DFT results

formula  space group  system  theory  remark  result  expt.
ordered Mg0.25Zn0.75S  C2/m  lattice fixed to that of MgCd3S4  SevenNet-l3i5 (machine-learned potential)  -  lowest optical phonon at the zone centre (negative if imaginary) -80.75 cm⁻¹  -
AlHNaSb  P6_3mc  -  r²SCAN+D3(BJ)  -  energy of formation -0.37 eV/atom  -
Pd4Ru2Sc3Zr3  I4/mmm  (110) biaxial strain, ε = -0.8%  r²SCAN  -  strain normal to the (110) plane 0.662 %  -
Ca2CoLa4Ni3  Cm  -  AM05  -  calculated band gap 0.00 eV  -
AsIn3PSb  C222  -  PBEsol  -  shear modulus (Hill average) 25.14 GPa; Young's modulus (Hill average) 65.20 GPa; Poisson's ratio (Hill average) 0.296; Vickers hardness (empirical estimate) 3.796 GPa; longitudinal speed of sound in a polycrystal 4.006 km/s; transverse speed of sound in a polycrystal 2.154 km/s  -
Be3Cd3S2Se4  P3m1  -  PBEsol  -  elastic Debye temperature 270.6 K  -
Al2Ga3InN6  P3m1  -  PET-OMat-S (machine-learned potential)  -  energy of formation -0.68 eV/atom  -
GeInTe3  R-3  -  r²SCAN+rVV10  -  mean electron mass 0.10 m_e  -
CHfMo2N2  I4mm  lattice fixed to that of HfNb2CN2  PBEsol  -  resistivity times mean free path, ρλ (along c) 105.6 10⁻¹⁶ Ω m²  -
ordered Sc0.6Ga0.4N  C2/m  -  PBEsol  -  volume 10.5 Å³/atom  -
Co2NbSi2  I4/mmm  +1.6% biaxial strain in the (100) plane  HSE06  -  lowest optical phonon at the zone centre (negative if imaginary) 141.3 cm⁻¹  -
ordered Sr0.5Ca0.5HfO3  Imm2  -  r²SCAN  -  hole mass (harmonic mean over directions) 0.820 m_e  -
TiS2  I41/amd  -  WC  -  density of states within about 0.2 eV of the Fermi level 0.170 states/eV per atom  -
F8MgY2  C2/m  -  LDA  -  calculated smallest direct gap 7.176 eV  -
AuNTi3  Pm-3m  (001) biaxial strain, ε_∥ = +3%, ε_⊥ = 0  r²SCAN  -  density of states within about 0.2 eV of the Fermi level 0.627 states/eV per atom; spin polarisation near the Fermi level 47.45 %; largest spin moment on one atom 0.327 μB; energy relative to the unstrained cell 28.98 meV/atom; mean in-plane stress, positive in tension 10.86 GPa  -
AsAuTe4  C2/m  under an applied pressure of 1.5 GPa  r²SCAN  -  lowest optical phonon at the zone centre (negative if imaginary) 36.23 cm⁻¹  -
Ir6TaW  P4/mmm  -  PBEsol  -  lowest optical phonon at the zone centre (negative if imaginary) 113.2 cm⁻¹; resistivity from phonons at 300 K (in the basal plane) 10.20 μΩ cm; resistivity from phonons at 300 K (along c) 9.911 μΩ cm; electron-phonon coupling constant λ 0.276; electrons' mean free path at 300 K 13.57 nm  -
Ba2CN2Br2  C2/m  -  r²SCAN  -  shortest distance from Br to its first shell of neighbours 3.271 Å; longest distance from Br to its first shell of neighbours 4.018 Å  -
Al3CuNiRh  P4mm  -  MACE-MPA-0 (machine-learned potential)  -  shear modulus (Hill average) 70.66 GPa; Young's modulus (Hill average) 185.1 GPa; elastic constant C11 217.8 GPa; elastic constant C12 132.6 GPa; elastic constant C13 135.2 GPa; elastic constant C33 220.0 GPa  -
MgZr2C  R3m  on the lattice of MgTi2C  HSE06  -  density of states within about 0.2 eV of the Fermi level 0.573 states/eV per atom; mean Fermi velocity 3.264 10⁵ m/s  -
ordered In0.6Ga0.4As  R3m  (0001) biaxial strain, ε = +1.5%  N12  -  energy relative to the unstrained cell 4.160 meV/atom; mean in-plane stress, positive in tension 1.772 GPa  -
ordered Mg0.5Cd0.5SnP2  I-4  -  BEEF-vdW  -  hole mass (harmonic mean over directions) 0.211 m_e  -
MoO8V2  Cmm2  -2.25% strain along [010], no Poisson relaxation  GW (G₀W₀@HSE06)  -  calculated smallest direct gap 3.077 eV  -
Ga2SeTe2  Cc  -  r²SCAN  -  calculated band gap 1.56 eV  Ga2SeTe2 (defect zincblende, vacancies without long-range order, F-43m): band gap = 1.27 eV (optical transmission and reflectance)
Hf2PbSiO8  Cmm2  -  r²SCAN  -  hole mass (harmonic mean over directions) 2.124 m_e  -
Al5CoY  P4/mmm  ε_[100] = +1%, uniaxial  r²SCAN+rVV10  -  density of states within about 0.2 eV of the Fermi level 0.256 states/eV per atom; energy relative to the unstrained cell 1.016 meV/atom; uniaxial stress, positive in tension 1.972 GPa  -
AlGa4Sb6Sc  P3m1  -  r²SCAN  without LO-TO splitting  top optical phonon 321 cm-1  -
O6PbSnTi2  R3m  -  r²SCAN  -  mean electron mass 1.44 m_e  -
Cu2SiSe3  Imm2  -  optB86b-vdW  -  density of states within about 0.2 eV of the Fermi level 0.113 states/eV per atom  -
Ga2Si2S3O3  P1  on the lattice of Al2Si2S3O3  PBEsol  without LO-TO splitting  top optical phonon 882 cm-1  -
Cl4PdRb2  P4/mmm  lattice fixed to that of K2PdCl4  AM05  doubtful  hole mass (harmonic mean over directions) 2.930 m_e  -
ordered Mg0.4Cd0.6S0.6Se0.4  R3m  -  PBEsol  -  volume 25.2 Å³/atom  -